DFT results

* Sr₂MnGe₂O₇ melilite: PBE+U lattice constant a 8.391 Å, unit cell dimension c 5.399 Å [measured: a = 8.287, c = 5.319 Å (295 K, powder XRD)]
* hexagonal close-packed K: r²SCAN atomic volume 76 Å^3/atom [measured: K (Im-3m): volume 75.62 Å³/atom (diffraction)]
* CoPd in C2/m: GGA-PBE d_min(Co–first shell) 2.463 Å, longest Co–neighbour distance in the first coordination sphere 2.970 Å
* Sn₃SSe₅ in R3: WC computed min. direct gap 0.674 eV [measured: Sn3SSe5 (alloy, P-3m1): optical gap 1.41 eV (300 K, piezoreflectance)]
* GeBi₂Te₄, sheet: optB88-vdW (remark: doubtful) E_vac − E_VBM 4.9 eV
* SnZnSe₂ in R3̄m: GGA-PBEsol atomic volume 22 Å^3/atom
* Mn₃CuAu₂Sn₂ in Amm2, +1% uniaxial strain along [100]: GGA-PBE lattice constant a 4.548 Å, cell parameter along the b axis 5.895 Å, unit cell dimension c 10.17 Å, D_calc 10.47 g cm⁻³, mean nearest-neighbour (NN) spacing 2.809 Å, d_min(Au–first shell) 2.813 Å
* RuNiSi₄ in P4/mmm: WC electronic density of states near the Fermi level (within about 0.2 eV) 0.352 states/eV per atom
* L21 Rh₂CuSn, +2.4% biaxial strain in the (001) plane: MACE-MPA-0 (machine-learned potential) lowest Γ-point phonon frequency excluding acoustic modes (imaginary reported as negative) 147.0 cm^-1
* ordered Hf₀.₇₅Ti₀.₂₅S₂ in I4̄2m, at 3 GPa: optB88-vdW computed min. direct gap 0.642 eV
* MnCo2 in P-3m1, +1% uniaxial strain along [1-100]: GGA-PBEsol average transverse strain -0.246 %
* Co3Pt2Cu2 in I4/mmm: PET-OMat-S (machine-learned potential) lowest Γ-point phonon frequency excluding acoustic modes (imaginary reported as negative) 61.61 cm^-1